* YNiC2 (Amm2): revPBE+D3 v_L 7.14 km s⁻¹, S-wave velocity V_S 4.20 km s⁻¹, Debye characteristic temperature 603 K [experiment: YNiC2 (Cm): Debye temperature 582 K (calorimetric, relaxation calorimetry)]
* D019 Mg3Cd: BEEF-vdW v_L 4.37 km s⁻¹, S-wave velocity V_S 2.36 km s⁻¹, Debye characteristic temperature 278 K [experiment: Debye temperature 290 K (measured at about half the Debye temperature)]
* Laves phase CsBi2 (Fd-3m): DFT-LDA v_L 2.45 km s⁻¹, S-wave velocity V_S 1.19 km s⁻¹, Debye characteristic temperature 121 K [experiment: Debye temperature 123 K (single crystal, calorimetric, low-temperature specific heat)]
* scheelite YLF: r2SCAN+D3 v_L 5.77 km s⁻¹, S-wave velocity V_S 2.88 km s⁻¹, Debye characteristic temperature 418 K
* europium (Im-3m): vdW-DF-cx v_L 2.09 km s⁻¹, S-wave velocity V_S 1.19 km s⁻¹, Debye characteristic temperature 108 K [experiment: Eu (phase not stated): Debye temperature 118 K (from elastic constants, value at 0 K)]
* rock-salt NbC (Fm-3m): r2SCAN meta-GGA v_L 8.79 km s⁻¹
* potassium chloride: vdW-DF2 v_L 4.17 km s⁻¹, S-wave velocity V_S 2.33 km s⁻¹, Debye characteristic temperature 235 K [experiment: longitudinal speed of sound 4.11 km/s (sylvite, polycrystal, pore-free evaporite rock, mean value), transverse speed of sound 2.17 km/s (from the shear modulus and density), Debye temperature 235 K (limit as T approaches 0 K)]
* FeTe2O5Br (P2_1/c): r2SCAN+rVV10 v_L 3.52 km s⁻¹, S-wave velocity V_S 1.90 km s⁻¹, Debye characteristic temperature 237 K
* Na2Ti2As2O (I4/mmm): RPBE v_L 5.20 km s⁻¹, S-wave velocity V_S 3.05 km s⁻¹, Debye characteristic temperature 369 K
* rock-salt TiN (Fm-3m): MS2 v_L 10.2 km s⁻¹, S-wave velocity V_S 6.09 km s⁻¹, Debye characteristic temperature 946 K [experiment: longitudinal speed of sound 9.4 km/s (Brillouin scattering), transverse speed of sound 5.72 km/s (Brillouin scattering), Debye temperature 636 K (B1, calorimetric, computed per mole of metal atoms, not per mole of all atoms, low-temperature specific heat)]
* barium (Im-3m): MS2 v_L 2.12 km s⁻¹, S-wave velocity V_S 1.27 km s⁻¹, Debye characteristic temperature 101 K [experiment: longitudinal speed of sound 2080 m/s (295 K), transverse speed of sound 1160 m/s (W type (bcc)), Debye temperature 115 K]
* boron subphosphide (R-3m): rev-vdW-DF2 v_L 13.2 km s⁻¹, S-wave velocity V_S 8.55 km s⁻¹, Debye characteristic temperature 1355 K [experiment: Debye temperature 1160 K (boron carbide type, from elastic constants, sound velocities)]
* A15 niobium-tin (Pm-3n): BEEF-vdW v_L 4.85 km s⁻¹, S-wave velocity V_S 1.91 km s⁻¹, Debye characteristic temperature 242 K [experiment: Debye temperature 228 K (A15, calorimetric, specific heat)]
* spinel LiTi2O4 (Fd-3m): DFT-LDA v_L 7.91 km s⁻¹, S-wave velocity V_S 4.31 km s⁻¹, Debye characteristic temperature 659 K [experiment: Debye temperature 700 K (normal spinel, ceramic, 0 K, calorimetric, heat-pulse calorimetry)]
* calcium magnesium silicide (Pnma): PBE+D3 v_L 6.99 km s⁻¹, S-wave velocity V_S 4.36 km s⁻¹, Debye characteristic temperature 510 K
* double perovskite barium nickel tungstate: MS2 v_L 5.60 km s⁻¹, S-wave velocity V_S 3.11 km s⁻¹, Debye characteristic temperature 436 K
* CsCl-type cesium bromide: vdW-DF3-opt2 v_L 2.63 km s⁻¹, S-wave velocity V_S 1.53 km s⁻¹, Debye characteristic temperature 150 K [experiment: longitudinal speed of sound 2.478 km/s (CsCl type, single crystal, 298 K, Hill average of single-crystal constants, ultrasonic pulse), transverse speed of sound 1.408 km/s (CsCl type, single crystal, 298 K, Hill average of single-crystal constants, ultrasonic pulse), Debye temperature 125 K]
* samarium chromite (Pnma): optB88-vdW v_L 6.55 km s⁻¹, S-wave velocity V_S 3.55 km s⁻¹, Debye characteristic temperature 522 K
* YNiSi3 (Cmmm): r2SCAN+D3 v_L 7.38 km s⁻¹, S-wave velocity V_S 4.49 km s⁻¹, Debye characteristic temperature 585 K [experiment: Debye temperature 466 K (orthorhombic Cmmm, single crystal, calorimetric, thermal relaxation calorimetry)]
* hexagonal rhenium diboride: vdW-DF-cx v_L 7.52 km s⁻¹, S-wave velocity V_S 4.68 km s⁻¹, Debye characteristic temperature 731 K [experiment: Debye temperature 731 K (hexagonal ReB2 type, 295 K, from elastic constants, resonant ultrasound spectroscopy)]
* A15 Nb3Au: vdW-DF-cx v_L 5.05 km s⁻¹, S-wave velocity V_S 2.43 km s⁻¹, Debye characteristic temperature 305 K [experiment: Debye temperature 280 K (A15, calorimetric)]
* rock-salt NaF (Fm-3m): rVV10 v_L 5.88 km s⁻¹, S-wave velocity V_S 3.46 km s⁻¹, Debye characteristic temperature 489 K [experiment: longitudinal speed of sound 5.663 km/s (NaCl structure, polycrystal, derived from elastic constants and density, VRH average), transverse speed of sound 3.323 km/s (NaCl structure, polycrystal, derived from elastic constants and density, VRH average), Debye temperature 472 K (from elastic constants)]
* copper: r2SCAN meta-GGA v_L 5.11 km s⁻¹, Debye characteristic temperature 365 K [experiment: longitudinal speed of sound 4600 m/s (293 K), Debye temperature 315 K (3-layer polytype, calorimetric, Debye curve matched to heat capacity at half of 3R)]
* ThCr2Si2-type BaPd2As2 (I4/mmm): revPBE v_L 3.66 km s⁻¹, S-wave velocity V_S 2.03 km s⁻¹, Debye characteristic temperature 237 K [experiment: BaPd2As2 (ThCr2Si2-type tetragonal, I4/mmm): Debye temperature 144 K (single crystal, calorimetric, specific heat)]